Computed values

PBE run on Fe3Al (triiron aluminide) (space group No. 225) finished: volume per atom = 11.8 Å³/atom
PBEsol run on CuInO2 (copper indium oxide) (space group No. 99), at a pressure of 9 GPa finished: volume per atom = 11.0 Å³/atom; vs experimental value: CuInO2 (R-3m) at ambient pressure: volume = 13.60 Å³/atom (diffraction)
r2SCAN run on In2GeHfO7 (space group No. 8) (remark: doubtful: it includes the strain energy of another functional's geometry) finished: ΔHf = -2.34 eV atom⁻¹
LDA run on GaSiGe2 (space group P1), P1 order with 50% unlike pairs (remark: doubtful) finished: average DOS within approximately ±0.4 eV of the Fermi level = 0.342 states/eV per atom
PBE run on Li2AgBi (space group No. 225) finished: C44 = 32.32 GPa, Poisson's ratio (Hill) = 0.378
PBEsol run on RbCuCrN2 (space group No. 115) finished: average DOS within approximately ±0.2 eV of the Fermi level = 0.349 states/eV per atom, spin polarisation near the Fermi level = 64.70 %, max. atomic spin moment ms = 1.884 Bohr magnetons
PW91 run on Li2PdO2 (space group No. 71) finished: calculated bandgap energy = 1.18 eV
r2SCAN+rVV10 run on CuSn2ZnO4 (space group P4mm), at 6 GPa finished: calculated bandgap energy = 0.00 eV
r2SCAN run on LiH2N (space group No. 138) finished: CBM effective mass = 0.51 m_0
r2SCAN run on ordered Hf0.125Ti0.875Si (space group No. 6) finished: a = 5.027 angstrom, cell parameter along the b axis = 3.646 angstrom, lattice constant c = 13.12 angstrom, crystallographic density Dx = 5.096 g/cm^3, mean distance to the closest neighbouring atom = 2.488 angstrom, β (conventional cell) = 90.25 degrees
r2SCAN run on NbW3Se8, sheet, in the NbW3S8 lattice finished: average DOS within approximately ±0.2 eV of the Fermi level = 0.395 states/eV per atom
PBE+D3+SOC run on Cd2SnGeO6 (space group No. 146), (0001) biaxial strain, ε = -1% finished: CBM effective mass = 0.14 m_0